Computed values

| Formula | Symmetry | Case | experimental value | Method | Remark | Result |
|---|---|---|---|---|---|---|
| SiGe | Pmma | - | - | DFT-PBE | - | length of lattice vector a 3.963 Å; lattice constant b 3.973 Å; c-axis length 5.609 Å; theoretical density 3.787 g/cm^3; nearest-neighbor distance averaged over all atoms 2.410 Å |
| In4Ga3AlN8 | P-4 | - | - | PET-MAD-S 1.6 (machine-learned potential) | without LO-TO splitting | highest phonon wavenumber at q = 0 (without LO–TO splitting) 695 1/cm |
| NiFe3B4 | Imm2 | uniaxial strain ε = -1% along [001] | - | DFT-PBEsol | - | DOS within ~0.2 eV of EF 0.541 states/eV per atom; spin polarization near the Fermi level -55.54 %; largest local spin magnetic moment μ_spin 1.339 μ_B; total energy per atom referenced to zero strain 1.119 meV per atom; uniaxial stress (tension positive) -4.500 GPa |
| Al6P2AsSb3 | Pmm2 | - | - | PET-OMAD-S (machine-learned potential) | - | bulk modulus B 63 GPa |
| ScNi5 | P6/mmm | - | - | DFT-PBEsol | - | DOS within ~0.2 eV of EF 1.038 states/eV per atom; spin polarization near the Fermi level -15.68 %; largest local spin magnetic moment μ_spin 0.296 μ_B |
| NiCoRuSi6 | P3m1 | - | - | MACE-MPA-0 (machine-learned potential) | - | isotropic shear modulus μ (Hill approximation) 33.63 GPa; VRH-averaged elastic modulus E 94.58 GPa; C11 210.3 GPa; C12 138.3 GPa; C13 142.1 GPa; C33 251.3 GPa |
| Sn2CuMgH6 | Amm2 | - | - | SCAN | - | DOS within ~0.2 eV of EF 0.132 states/eV per atom |
| Ruddlesden–Popper potassium tetrafluoronickelate(II) | - | applied [100]–[001] shear of +3.38% | - | LDA+U | - | magnetic moment 0.00 μB/atom |
| In3AlN4 | Pm | - | - | PBE+D3 | - | calculated band-gap energy 0.50 eV |
| w-BN | P63mc | - | BN (cubic, F-43m): shear modulus = 409 GPa (isotropic average); BN (phase not stated): Young's modulus = 33.8 GPa (ceramic, 298 K, perpendicular to grain) | DFT-PBEsol | - | isotropic shear modulus μ (Hill approximation) 389.6 GPa; VRH-averaged elastic modulus E 875.0 GPa; C11 951.1 GPa; C12 139.9 GPa; C13 62.21 GPa |
| NaKI2 | R-3m | biaxial ε∥ = +1.5%, (0001) plane | - | RPBE | - | total energy per atom referenced to zero strain 1.023 meV per atom; average in-plane normal stress (+ tensile, − compressive) 0.260 GPa |
| niobium pentoxide (Nb2O5) | Pbam | - | - | DFT (LDA) | doubtful | hole effective mass (harmonic mean over directions) 4.961 m_0 |
| HfZrO4 | Cmmm | -1.6% uniaxial strain along [001] | - | GW (G0W0 from PBE) | - | calculated band-gap energy 5.22 eV |
| BaSrHf2O6 | P4/mmm | +1.6% uniaxial strain along [100] | - | AM05 | - | total energy per atom referenced to zero strain 3.523 meV per atom; uniaxial stress (tension positive) 4.859 GPa |
| Fe2O3 | R-3c | - | ordered moment = 5 μB (α, corundum, for Fe, approximate, neutron diffraction) | revPBE | - | DOS within ~0.2 eV of EF 0.794 states/eV per atom; spin polarization near the Fermi level -98.89 %; largest local spin magnetic moment μ_spin 0.870 μ_B |
| Co7Fe3 | Amm2 | biaxial ε∥ = +2%, (001) plane | - | DFT-PBEsol | doubtful | total energy per atom referenced to zero strain 7.712 meV per atom |
| W2Mo2S7Se | Pm | -1% uniaxial strain along [010] | - | GFN1-xTB (tight binding) | - | volume per atom 17.4 Å^3/atom |
| Nb2Zr2HfN5 | R3m | - | - | DFT (r2SCAN) | doubtful: the k-mesh, or the interpolation on it, may be too coarse | minimum distance from N to its nearest neighbors 2.217 Å; longest N bond length in the first coordination shell 2.310 Å |
| vacancy-ordered double perovskite rubidium hexachlorostannate | Fm-3m | uniaxial strain ε = -1.5% along [110] | - | DFT-PBEsol | - | theoretical density 3.259 g/cm^3; nearest-neighbor distance averaged over all atoms 2.683 Å; minimum distance from Cl to its nearest neighbors 2.443 Å; longest Cl bond length in the first coordination shell 2.449 Å; average strain perpendicular to the loading direction 0.392 % |
| VPtSi | F-43m | - | - | MACE-MPA-0 (machine-learned potential) | - | volume per atom 16.1 Å^3/atom |
| CdZnH2F2 | Cmmm | - | - | DFT-PBEsol | - | volume per atom 11.5 Å^3/atom |
| CdCl2 | P-3m1 | - | CdCl2 (R-3m): volume = 24.94 Å³/atom (diffraction) | rev-vdW-DF2 | - | volume per atom 24.9 Å^3/atom |
| sodium yttrium fluoride (NaYF4) | R-3m | - | NaYF4 (alloy, P-6): formation enthalpy = -2311 kJ/mol (298 K, oxide melt solution calorimetry) | DFT-PBE | - | formation energy -3.66 eV per atom |
| BST50 (BaSrTi2O6) | P4/mmm | - | - | PW91 | - | volume per atom 12.6 Å^3/atom |
| Al3B4N7 | Cm | at 8 GPa | - | DFT (LDA) | - | calculated band-gap energy 2.16 eV |
| SbNbSe4 | - | free-standing 2D crystal, in-plane strain: +0.75%, biaxial | - | RPBE | - | DOS within ~0.2 eV of EF 0.215 states/eV per atom |
| AlRu2W | Fm-3m | - | - | PET-OMat-S (machine-learned potential) | - | frequency of the lowest Γ-point optical mode (negative values denote imaginary frequencies) 149.3 1/cm |
| GaIn4ScN6 | C2/m | biaxial ε∥ = -0.8%, (001) plane | - | DFT-PBEsol | - | average electron effective mass 0.11 m_0 |
| fcc rhodium | - | - | density = 12.4 g/cm³ (cubic), a = 3.803 Å (296 K, X-ray diffraction) | DFT-PBE | - | theoretical density 12.14 g/cm^3; nearest-neighbor distance averaged over all atoms 2.710 Å; length of lattice vector a 3.832 Å; average Rh-site bond length (12 nearest neighbors) 2.710 Å |
| AlGaP2 | P-4m2 | -1.5% uniaxial strain along [110] | - | GFN1-xTB (tight binding) | - | frequency of the lowest Γ-point optical mode (negative values denote imaginary frequencies) 105.1 1/cm |
| Ga5AlN6 | P3m1 | +1% uniaxial strain along [11-20] | - | GLLB-SC | - | average electron effective mass 0.21 m_0 |
| ZrMoTe4 | P2/m | - | - | rVV10 | - | DOS within ~0.2 eV of EF 0.751 states/eV per atom |